Q: What does PBE+D3(BJ) give for NaSrIn3P4 (space group #215)?
A: The electron effective mass is 0.05 m_0.

Q: What does r²SCAN+rVV10 give for Mo3Si3C5 (space group Cm) (remark: doubtful: it includes the strain energy of another functional's geometry)?
A: The enthalpy of formation is 0.37 eV/atom.

Q: What does LDA give for ScNi3 (space group #221)?
A: The magnetic moment per atom is 0.00 μ_B/atom.

Measurements on ZrSi (Pnma) find a = 6.993, b = 3.784, c = 5.3 Å (powder, Debye-Scherrer XRD, on the paper's own axes). Measurements on unstrained ZrSi (B27 orthorhombic, Pnma) find a density of 5.56 g/cm³.
Task: estimate the PBE result for FeB-type zirconium monosilicide (biaxially strained by +1.5% in the (010) plane).
Answer: lattice constant a 7.123 Å, unit-cell parameter b 3.760 Å, c 5.402 Å, ρ_calc 5.477 g/cm3, mean NN distance 2.614 Å and minimum first-shell distance around Si 2.477 Å

Task: estimate the r2SCAN result for Na2TaNbO6 (space group #123) (remark: doubtful).
Answer: electron effective mass 0.42 m_0

Q: What does PBE give for Ag2CuSn (space group #6) (uniaxial ε_[010] = +3.6%, ε_⊥ = 0)?
A: The average DOS within approximately ±0.2 eV of the Fermi level is 0.297 states/eV per atom and the longitudinal stress in uniaxial tension (+) or compression (−) is 3.481 GPa.

Task: estimate the PBE+D3(BJ) result for NbSn3S7Se (space group #156) (remark: doubtful).
Answer: average DOS within approximately ±0.4 eV of the Fermi level 0.340 states/eV per atom

Q: What does LDA give for TiNbN2 (space group #123)?
A: The enthalpy of formation is -1.76 eV/atom.

Task: estimate the PBE result for an atomically thin sheet of indium monoiodide (InI) (uniaxially strained in-plane by +0.5%, normal to a shortest lattice vector).
Answer: ΔE vs. the undeformed cell 0.005 meV per atom and σ_2D (uniaxial, tensile positive) 0.038 N/m

Q: What does PBE+D3(BJ) give for PbSi4C7 (space group P-6) (remark: doubtful: the gap is so narrow that the bands may be inverted)?
A: The electron effective mass is 0.05 m_0.

Task: estimate the r2SCAN result for a sheet of ScSbSeTe2 (+1% biaxial strain in its plane).
Answer: lowest optical-branch frequency at the BZ center (negative for an imaginary mode) 48.12 cm^-1

Task: estimate the WC result for Heusler Co2FeGe (space group Fm-3m).
Answer: mean magnitude of the group velocity on the Fermi surface 2.583 10⁵ m/s and maximum local spin moment 2.774 μB

Q: What does PBE give for HfWO4 (space group P21)?
A: The volume per atom is 11.1 Å³/atom.

Q: What does PBE give for Al2NP (space group P4/mmm)?
A: The average DOS within approximately ±0.2 eV of the Fermi level is 0.133 states/eV per atom.

Task: estimate the PET-OMat-S (machine-learned potential) result for Sn3Ge5 (space group Pm) (at 0.5 GPa).
Answer: volume per atom 28.2 Å³/atom

Measurements on TiN (Fm-3m) find a shear modulus of 176.2 GPa, a Young's modulus of 450 GPa (298 K), a C11 of 625 GPa (cubic) and a C12 of 165 GPa (cubic).
Task: estimate the RPBE result for rock-salt titanium mononitride.
Answer: average DOS within approximately ±0.2 eV of the Fermi level 0.440 states/eV per atom, mean magnitude of the group velocity on the Fermi surface 6.841 10⁵ m/s, isotropic shear modulus μ (Hill approximation) 174.4 GPa, aggregate Young's modulus Y (VRH) 429.1 GPa, elastic stiffness constant C11 542.1 GPa and elastic stiffness constant C12 125.9 GPa